zinc-blende ZnO, uniaxially strained by +0.8% along [111] by GW (G0W0 from PBE) -> theoretical band gap 1.65 eV [lab value: unstrained ZnO (zinc blende, F-43m): band gap = 3.27 eV]
InGaPSb [R3m] by PW91 -> theoretical band gap 0.00 eV
TiMoSe2Te2 [P-6m2], biaxial ε_∥ = -0.8%, (0001) plane by vdW-DF -> theoretical band gap 0.00 eV
double perovskite Cs2AgInBr6 [Fm-3m] by HSE06+D3(BJ) -> theoretical band gap 1.34 eV [lab value: optical gap = 2.36 eV (powder, diffuse reflectance)]
Ti2CdP2 [P4mm], at 10 GPa by revPBE -> theoretical band gap 0.00 eV
NaGaS2 [P-6m2] by r2SCAN+D3(BJ) -> theoretical band gap 0.00 eV
ordered Ga0.25Sc0.75N [Pm] by r²SCAN -> theoretical band gap 1.52 eV
strontium chloride [Pnnm], in the unit cell of CaCl2 by GW (G0W0 from PBE) -> theoretical band gap 8.12 eV [lab value: unstrained SrCl2 (Fm-3m): band gap = 7.5 eV]